Calculated properties

crystal; symmetry; system; functional; remark; result; experiment
rock salt CaTe; -; -; PET-OMAD-S (machine-learned potential); -; cell volume per atom 31.1 Å^3/atom; volume 31.93 Å³/atom (diffraction)
trigonal HfTi₂N₃; P-3m1; -; DFT-PBEsol; -; cell volume per atom 10.0 Å^3/atom; -
Fe3Al; Fm-3m; (110) surface, 4.1 Å film; DFT-PBE; -; magnetic moment per atom 1.74 Bohr magnetons per atom; -
spinel Si₃N₄; -; C on the N site (C_N), doped with 3.12% carbon; optB88-vdW; -; "net spin magnetisation per cell 1 μ_B; maximum site-projected spin moment 0.427 μ_B"; -
monoclinic ordered Hf₀.₆Zr₀.₄N; C2/m; neutral N vacancy (V_N) (next to 5 Hf and 1 Zr), 30-atom simulation cell; DFT-r2SCAN; -; density of states N(E) averaged over approximately EF ± 0.4 eV 0.326 states/eV per atom; -
orthorhombic GaAl₂BN₄; Aem2; neutral N self-interstitial (Nᵢ), 32-atom simulation cell; DFT-PBE; -; "net spin magnetisation per cell 1 μ_B; maximum site-projected spin moment 0.455 μ_B"; -
rhombohedral ordered GaAl₀.₅In₀.₅O₃; R3; -; DFT-PBEsol; doubtful; hole conductivity effective mass (directional harmonic mean) 1.463 m₀; -
hexagonal LaSc₇; P-6m2; -; DFT-PBEsol; -; bulk modulus K 50 GPa; -
tetragonal Fe₂CoAl; P4/mmm; neutral Fe vacancy (V_Fe), 32-atom simulation cell; DFT-PBE; -; "mean outward displacement of first-shell atoms from the defect site -0.030 angstrom; maximum change in position of a host atom 0.079 angstrom"; -
orthorhombic PtCuAl; Ima2; (010) slab, film thickness 13.1 Å; RPBE; -; density of states N(E) averaged over approximately EF ± 0.2 eV 0.317 states/eV per atom; -
orthorhombic CuSe₂; -; (010) slab, film thickness 12.5 Å; DFT-PBE; -; density of states N(E) averaged over approximately EF ± 0.2 eV 0.525 states/eV per atom; -
trigonal ordered Cd₀.₅Zn₀.₅S; P3m1; (11-20) slab, film thickness 8.0 Å; AM05; -; calculated bandgap energy 2.33 eV; -
tetragonal In₂AlAs₃; I-4m2; -; MACE-MPA-0 (machine-learned potential); -; cell volume per atom 27.4 Å^3/atom; -
cubic Fe₂RhCo; Fm-3m; (110) slab, film thickness 8.2 Å; DFT-PBEsol; -; surface energy per unit area 2.34 J m-2; -
rhombohedral CoPtSi₄; R-3m; -; DFT (LDA); doubtful: it includes the strain energy of another functional's geometry; formation enthalpy -0.56 eV atom⁻¹; -
rhombohedral ZrNCl; R-3m; 2D sheet, 1 monolayer; DFT (LDA); -; ionization potential (IP) 6.91 eV; -